With HSE06, we obtain for strontium metaborate [Pbcn] a calculated direct band gap of 6.93 eV.
With r2SCAN, we obtain for Ge13 Ir4 Y3 [Pm-3n] a formation energy from the elements of -0.5 eV atom⁻¹.
With HSE06, we obtain for Ba2 O3 Zn1 [C2/c] a calculated direct band gap of 4.42 eV.
Calculations on CrVO4-type vanadium(III) phosphate with r2SCAN yield a formation energy from the elements of -2.5 eV atom⁻¹.
With r2SCAN, we obtain for Ba10 Cu15 Gd3 O35 Y2 [Pmmm] a formation energy from the elements of -2.0 eV atom⁻¹.
With r2SCAN, we obtain for Bi5 Cu2 O12 [C2/m] a formation energy from the elements of -1.0 eV atom⁻¹.
With r²SCAN+rVV10, we obtain for K3Cu3P2 [R-3m] a formation energy from the elements of -0.4 eV atom⁻¹.
Calculations on Gd2 Mo2 O7 [Fd-3m] (u: 3.8, j: 0.0, double counting: following, bands: r2scan, kelvin: 600) with r²SCAN+DMFT at 600 K with U = 3.8 eV and J = 0 eV, paramagnetic yield a paramagnetic DMFT band gap of 0.0 eV, a largest long-time local moment (z component, paramagnetic DMFT) of 0.47 Bohr magnetons and a largest unscreened (instantaneous) local moment along one axis within DMFT of 1.26 Bohr magnetons.
With r2SCAN, we obtain for Mn2 P2 Pd1 V1 [Pmc21] a modulus of elasticity in shear of 64 GPa and an elastic modulus (E) of 159 GPa.
Calculations on hexagonal zinc(II) selenide with AFQMC on cohesion (against r²SCAN) yield a change in cohesive energy on going from DFT to auxiliary-field QMC of 0.02 eV atom⁻¹.
Calculations on La1 O6 Rb1 Se2 [C2/c] with r²SCAN+rVV10 yield a formation energy from the elements of -2.0 eV atom⁻¹.
With PBEsol, we obtain for Co2 Ga1 Sm2 [Immm] a crystallographic density Dx of 8.89 g cm⁻³, a signed distance to the hull of all other phases (positive above) of 10 meV per atom and a density of states at the Fermi energy of 0.93 per eV per atom.
Calculations on the (100) surface of BaGdCuO2(BO3) [P4bm] with r2SCAN (remark: may be polar) yield a surface energy σ of 1.7 J/m².
Calculations on ordered Mg0.2Hg0.4Cd0.4Te [I-4m2] (light: lamp, lifetime: 1, gap: HSE06, bands: semilocal) with a photovoltaic cell's simulation (drift-diffusion, with HSE06's gap and AMSET on r²SCAN's bands) yield a power conversion efficiency under lamp illumination of 2.88 %, a PV cell open circuit voltage under lamp irradiation of 0.16 V, a short-circuit current density Jsc normalized to lamp irradiance of 388 mA/W and a FF (lamp illumination) of 46 %.
With r2SCAN, we obtain for Fe5 Ir1 [Cmmm] a formation energy from the elements of -0.1 eV atom⁻¹.
With r2SCAN, we obtain for Bi2 Hf6 Ni1 [P-62m] a magnetic moment per atom of 0.0 Bohr magnetons per atom.
With r2SCAN, we obtain for Ag1 Ba1 F1 Se1 [P4/nmm] a modulus of elasticity in shear of 24 GPa and an elastic modulus (E) of 63 GPa.
With r2SCAN, we obtain for the (110) Rh1 Sb2 Ti5 surface [I4/mcm] a surface energy σ of 1.3 J/m².
Calculations on Al1 Fe1 Y1 [Imma] with r2SCAN yield a formation energy from the elements of -0.3 eV atom⁻¹.
With the RPA on the bulk modulus (on r²SCAN's orbitals), we obtain for chalcopyrite ZnSiP2 [I-42d] a bulk modulus in the random-phase approximation of 94.7 GPa. When it is measured, the bulk modulus is 97.5 GPa (powder).
With G0W0 from r²SCAN, before the exciton, we obtain for O7 Sc2 Ti2 [Fd-3m] a calculated fundamental gap from G0W0 without electron–hole interaction of 4.15 eV.
Calculations on Ca1 Mn4 Si4 Zr1 [P4/mmm] with r2SCAN yield a B0 of 128 GPa.
With r2SCAN, we obtain for the (115) Pd15 Sn4 Y1 surface [P4/mmm] an electron work function of 4.5 eV.
Calculations on Ag2 Ge1 Mg1 Te4 [I-42m] with r2SCAN yield a V/N of 32 Å^3/atom.